compound; symmetry; system; method; result; measured
tetragonal CuSb3Zr2; No. 115; -; SCAN; density of states within about 0.2 eV of the Fermi level 0.536 states/eV per atom; -
orthorhombic Al2Ga3InN6; No. 25; -; WC; hole mass (harmonic mean over directions) 0.606 m_e; -
tetragonal CaCs2F2H2; No. 139; -; BEEF-vdW; bulk modulus 20 GPa; -
La5YAu4In2; I4mm; -; r2SCAN+SOC; volume 27 Å³ per atom; -
CrCoPd2; P4/mmm; -; r²SCAN; "density 9.569 g/cm³; mean distance to the nearest neighbour 2.671 Å"; -
monoclinic Y2Ge2O7 (yttrium pyrogermanate); No. 12; -; LDA; volume 13 Å³ per atom; Y2Ge2O7 (P41212): volume = 13.02 Å³/atom (diffraction)
CsKRb2Te2; P-3m1; -; PET-OMAD-S+D3(BJ) (machine-learned potential); volume 38 Å³ per atom; -
AlB2-type titanium diboride; No. 191; +2.4% biaxial (10-10) strain at constant perpendicular cell length; rSCAN; computed band gap 0.0 eV; unstrained TiB2 (P6/mmm): band gap = 0 eV (a metal, no gap)